formula	symmetry	case	experiment	theory	remark	calculated lowest direct band-gap energy E_dir [eV]
AsSI	No. 62	+2% biaxial strain in the (001) plane	-	LDA	-	1.420
Ca5CdO6	No. 8	+1.5% uniaxial strain along [100], other dimensions held	-	PBE	-	2.463
WMoS4	No. 164	-	WMoS4 (alloy, P63/mmc): smallest direct gap 1.92 eV (80 K, reflectance)	PBE0	-	2.776
NaAgO	No. 139	-	-	PBE+D3(BJ)	-	1.400
LuInN2	No. 123	-	-	HSE06	-	0.761
SiGe7	No. 38	-	-	HSE06	-	0.533
Bi2Sb4SeTe8	Cm	+1.5% biaxial strain in the (100) plane	-	r2SCAN+D3(BJ)	-	0.476
InGaO3	No. 161	-3% biaxial strain in the (0001) plane	unstrained InGaO3 (β-Ga2O3 type, C2/m): band gap 3.3 eV (approximate)	AM05	-	1.754
Ga2AlP2As	P3m1	-2.4% biaxial strain in the (0001) plane	-	HSE06@PBE	-	2.229
Sn3GeO4	No. 8	-	-	HSE06@PBE	-	2.283
CdZnSe2	P3m1	-	CdZnSe2 (alloy, F-43m): band gap 2.1 eV (experimental value quoted from Adachi's 2009 compilation)	WC	-	0.623
GaAlN2	No. 156	-	-	vdW-DF2	-	2.965
ZnInGaO4	R3m	-	ZnInGaO4 (R-3m): band gap 3.27 eV (powder, optical gap)	r²SCAN	-	1.582
MgO	No. 223	-	MgO (Fm-3m): band gap 7.83 eV	PBEsol	-	2.838
MoSeTe	No. 187	+3.6% shear strain between [11-20] and [1-100]	-	HSE06@PBE	-	1.086
LiAgMn2O4	P2/m	spins alternating (100) planes	-	PBE	doubtful: the gap is so narrow that the bands may be crossed or inverted	0.084